compound & symmetry & system & method & remark & result & observed \\
\hline
CrMoO6 & - & sheet, -1% biaxial strain in its plane & rSCAN & - & computed band gap 1.38 eV & - \\
TaSbMo2O11 & R3m & - & PBE+D3(BJ) & - & formation energy -2.00 eV per atom & - \\
InGaC$_3$N$_6$ & R3c & - & r²SCAN & - & formation energy -0.08 eV per atom & - \\
InGa$_4$AlN$_6$ & Cm & - & PBEsol & - & lattice constant a 16.84 Å; lattice constant b 3.221 Å; lattice constant c 5.241 Å; density 5.897 g/cm³; mean distance to the nearest neighbour 1.941 Å; β of the conventional cell 90.08 ° & - \\
ScVZn$_2$ & P4/mmm & spins alternating (110) planes & PBEsol & - & magnetic moment 0.00 μB per atom & - \\
B$_4$N$_3$Sb & P-6m2 & - & PBE+D3(BJ) & without LO-TO splitting & highest zone-center phonon 1501 cm⁻¹ & - \\
ZnSO$_4$ & F-43m & at 4.5 GPa & PBE & doubtful & hole mass (harmonic mean over directions) 7.233 m_e & - \\
Ge & Ia-3 & at 4 GPa & Tersoff (force field) & without LO-TO splitting & highest zone-center phonon 313 cm⁻¹ & Ge (diamond, Fd-3m) at ambient pressure: highest zone-centre phonon = 300.7 cm⁻¹ (single crystal, 298 K, Raman scattering) \\
Ge$_2$As$_2$Te$_5$ & P-3m1 & +2.4% biaxial strain in the (0001) plane & HSE06@PBE & doubtful: the step to a band edge, which was taken from another method's bands, may not hold here & computed band gap 0.37 eV & - \\
TiNbCl6 & Fm-3m & on the lattice of ZrNbCl6 & RPBE & - & density of states within about 0.2 eV of the Fermi level 0.799 states/eV per atom & - \\
TiTaSi$_4$ & Amm2 & -0.75% biaxial strain in the (001) plane & PBE & - & computed band gap 0.00 eV & - \\
1T-TiSe2 & P-3m1 & - & LDA & - & volume 19.8 Å³ per atom & volume = 21.60 Å³/atom (diffraction) \\
InGaGe & P6$_3$/mmc & - & PBEsol & - & computed band gap 0.00 eV & - \\
PdNb2S3Se3 & - & sheet, +4.8% biaxial strain in its plane & r²SCAN & doubtful & work function 5.65 eV & - \\
kyanite (Al$_2$SiO$_5$) & - & -3% uniaxial strain along [001] & HSE06@PBE & - & computed band gap 7.91 eV & unstrained Al2SiO5 (kyanite, P-1): band gap = 9.4 eV (300 K, normal-incidence specular reflectance) \\
rock-salt ZnO & Fm-3m & - & PBEsol & - & volume 9.8 Å³ per atom & ZnO (P63mc): volume = 11.80 Å³/atom (diffraction) \\
MnNiP & P-62m & +1.6% biaxial strain in the (11-20) plane & PBEsol & - & volume 11.1 Å³ per atom & - \\
fluorite-type BaBr$_2$ & - & - & GW (G0W0 from PBE) & - & computed smallest direct gap 6.840 eV & - \\
AlB$_6$N$_7$ & Fmm2 & - & GFN1-xTB (tight binding) & - & lowest optical phonon at the zone centre (negative if imaginary) -155.2 cm⁻¹ & - \\
LuFe$_6$Ge$_3$Si$_3$ & P-6m2 & spins ferromagnetic & AM05 & - & magnetic moment 0.51 μB per atom & - \\
rutile VO$_2$ & - & -3.6% uniaxial strain along [001], other dimensions held & PBE & - & computed band gap 0.00 eV & unstrained VO2 (P21/c): band gap = 0.6 eV \\
AlIn$_2$GaO$_6$ & R3 & - & vdW-DF2 & doubtful: it includes the strain energy of another functional's geometry & formation energy -2.18 eV per atom & - \\
Cs$_2$SnBrClI$_4$ & I4mm & +3% biaxial strain in the (001) plane & LDA & - & energy relative to the unstrained cell 5.626 meV/atom; mean in-plane stress, positive in tension 0.749 GPa & - \\
TiP$_2$S$_6$ & Fdd2 & - & PET-MAD-S 1.6 (machine-learned potential) & - & formation energy -0.74 eV per atom & - \\
B1 ZrC & - & - & PBE & - & volume 13.0 Å³ per atom & volume = 12.98 Å³/atom (298 K, diffraction) \\
wurtzite MgO & P63mc & - & PBEsol & without LO-TO splitting & highest zone-center phonon 521 cm⁻¹ & MgO (rocksalt, Fm-3m): highest zone-centre phonon = 396.5 cm⁻¹ (single crystal, 295 K, infrared reflectance) \\
HfZr3O8 & R-3m & - & SevenNet-0 (machine-learned potential) & - & elastic constant C44 134.0 GPa; Poisson's ratio (Hill average) 0.316; longitudinal speed of sound in a polycrystal 7.074 km/s; transverse speed of sound in a polycrystal 3.671 km/s; elastic Debye temperature 545.8 K & - \\
InGa$_3$Al$_2$N$_6$ & P3m1 & - & PET-OMAD-S (machine-learned potential) & without LO-TO splitting & highest zone-center phonon 791 cm⁻¹ & - \\
LiCrS$_2$ & C2/m & - & PBE & doubtful: it includes the strain energy of another functional's geometry & formation energy -1.11 eV per atom & - \\
Ga$_2$NP & P-6m2 & - & PBE+D3(BJ) & doubtful & density of states within about 0.2 eV of the Fermi level 0.067 states/eV per atom & - \\
TiHf2SiO8 & Pm & - & SevenNet-0+D3(BJ) (machine-learned potential) & - & volume 10.8 Å³ per atom & - \\
ZrV$_6$N$_7$ & R-3 & - & PET-OMat-S (machine-learned potential) & - & elastic constant C44 18.43 GPa; Poisson's ratio (Hill average) 0.423; longitudinal speed of sound in a polycrystal 6.831 km/s; transverse speed of sound in a polycrystal 2.489 km/s; elastic Debye temperature 399.2 K & - \\